Simulation summary

r2SCAN+rVV10 predicts that the (100) surface of Fe2PdS6 (P21/c) has a surface energy per unit area of 0.6 J m⁻².

RPBE harmonic vibrations predicts that Ir(111) at +1.8% strain, 180 °C has a CO–metal stretching vibration frequency in the atop geometry of 519 cm⁻¹ and a vibrational frequency of the C–O stretch of CO on the atop site of 2043 cm⁻¹.

r²SCAN predicts that Ba2Zn(BO3)2 (R-3m) has a mean atomic volume of 12 Å³ per atom. When Ba2Zn(BO3)2 (Pca21) is measured, the volume is 15.12 Å³/atom (diffraction).

r2SCAN+rVV10 gives Tl2CuAlS3 (Cm) a ρ of 5.91 g cm⁻³, an E_hull (compound itself excluded from the hull) of 70 meV/atom and a crystal binding energy relative to isolated atoms of 3.80 eV/atom.

r2SCAN+rVV10 predicts that Li3TcO5 (P1) has a formation energy from the elements of -1.9 eV/atom.

DD-RSH-CAM with spin-orbit coupling predicts that Cs3BrCl2 (P4/mmm) has a calculated DD-RSH-CAM minimum direct gap minus fundamental gap of 0.00 eV.

r²SCAN gives MgAs2O6 (P-31m) a formation energy from the elements of -1.8 eV/atom.

r2SCAN+rVV10 predicts that Sr4Ca2Se3Cl6 (C2/m) has a ρ of 3.39 g cm⁻³, an E_hull (compound itself excluded from the hull) of 70 meV/atom and a crystal binding energy relative to isolated atoms of 4.51 eV/atom.

r2SCAN+D4 gives wurtzite zinc telluride (P63mc) a mean atomic volume of 28 Å³ per atom. As measured, ZnTe (P63mc) has a volume of 27.59 Å³/atom (diffraction).

VASP (HSE06 single points, Freysoldt) predicts that F on a 3-fold site in a 2 nm HfO2 film over a 1.1 nm SiO2 interfacial layer with a +0.2 V dipole layer has an EB of 0.000 eV, a log₁₀(ΔVth/mV) of -0.990, a log10(J_gate in A/cm2) of -2.49 and a common logarithm of the RTN level in µV of 1.93.

r2SCAN+D4 predicts that zirconium triselenide (ZrSe3) (P21/m) has a calculated direct gap Eg^dir of 0.98 eV.

HSE predicts that strontium oxyorthosilicate (Sr3SiO5) (P4/ncc) has a calculated bandgap of 5.6 eV.

VASP (PBE+U) gives magnesium complexed with arsenic in Al22Ga14N36 a transition level referenced to the VBM of 1.398 eV, a hole capture barrier height of 0.792 eV, a peak temperature in the DLTS spectrum of 818 K and a radiative electron capture coefficient of 0.524 10⁻¹³ cm³/s.

r2SCAN, against HSE06's band edges predicts that substitutional P on the S site in potassium metathiosilicate (K2SiS3) (C2/m) has a depth of the donor charge transition level from the CBM of 2.68 eV, an EA − EV of 1.80 eV and a depth of the deepest CTL from the closest band edge of 1.80 eV.

r2SCAN+rVV10 gives LiSbClF5 (P1) (remark: or more) a hole effective mass in the heaviest direction of 50 m_0.

r2SCAN+rVV10 predicts that RbSiHS (P21/m) has a mean atomic volume of 23 Å³ per atom.

LDA gives ScCu2GeSi (P4/nmm) (compare: mixture) a LDA equilibrium volume of 14.31 Å³ per atom and an energy of formation ΔEf (DFT-LDA) of -0.507 eV/atom.

GGA-PBEsol gives Ba2PdH (R-3m) a mean atomic volume of 28 Å³ per atom.

Our DFT code (PBE) gives the Rh3Sn/Rh(111) slab strained by −2% and held at 220 °C a d-band center relative to the Fermi level of -2.03 eV, a minimum exchange energy with the second layer of 1.01 eV, an adsorption energy per adsorbed CO of -1.46 eV, a vibrational frequency of the C–O stretch of CO on the atop site of 2028 cm⁻¹ and a fractional coverage of CO of 0.50 ML.

r²SCAN predicts that K2CdThO4 (P2/m) has a ρ of 6.00 g cm⁻³, an E_hull (compound itself excluded from the hull) of 42 meV/atom and a crystal binding energy relative to isolated atoms of 4.89 eV/atom.

r²SCAN gives pyrochlore-type scandium pyrosilicate a calculated direct gap Eg^dir of 4.37 eV.

PET-MAD (on structures that it relaxed, not DFT) predicts that the (10-10) surface of LaNi3Zn2 (P6/mmm) has an Ea(NH3(g) dissociative adsorption, MLIP//MLIP) of 0.00 eV and an activation energy for NH3* dissociation (ML potential energies and geometries) of 0.35 eV.

HSE gives Li5ScO4 (P2/m) a calculated direct gap Eg^dir of 5.72 eV.

VASP (PBEsol) predicts that hydrogen dissolved in Cu alloyed with 100 ppm Ti at 240 °C has a migration barrier of 0.410 eV, a trap binding energy of 0.100 eV, a log10 of the apparent Sieverts' law constant in mol/(m³ Pa^0.5) of -3.14 and a base-10 logarithm of the permeability coefficient in mol/(m s Pa^½) of -13.45.

HSE gives ilmenite-type silver metaantimonate a calculated direct gap Eg^dir of 1.85 eV. In the lab, AgSbO3 (Fd-3m) shows an optical gap of 2.3 eV (at room temperature, by spectroscopic ellipsometry, on a polished pressed pellet).

HSE06 defect energies with mass action gives WS2 incorporating 30% MoS2 and 10^19.5 niobium atoms per cm³, grown at 900 °C with anion share 1 under a hydrogen pressure of 10^−4 bar and subsequently heat-treated at 550 °C (remark: hydrogen from H2 or its compound with the anion, whichever gives it the lower chemical potential; in holes, at the solubility limit) a log10 of the doping limit in cm⁻³ of 19.92.

r²SCAN gives PbZn4Sn3O12 (R3) a r2SCAN electronic dielectric constant of 4.75.

r²SCAN gives lanarkite-type lead oxymolybdate a formation energy from the elements of -1.8 eV/atom. As measured, it has a formation enthalpy of -1274 kJ/mol, or -1.651 eV/atom (298.15 K, solution calorimetry).

HSE gives SrCa3O4 (Cmmm) a calculated bandgap of 5.1 eV.

r²SCAN predicts that ZrIr4PtAl2 (P4/mmm) has a formation energy from the elements of -0.9 eV/atom.

r²SCAN predicts that NaScMo2O8 (C2/c) has a ρ of 3.43 g cm⁻³, an E_hull (compound itself excluded from the hull) of 3 meV/atom and a crystal binding energy relative to isolated atoms of 5.80 eV/atom.

r²SCAN predicts that the (211) surface of Hf2Ni (I4/mcm) (spin-unpolarized) has a work function φ of 4.1 eV.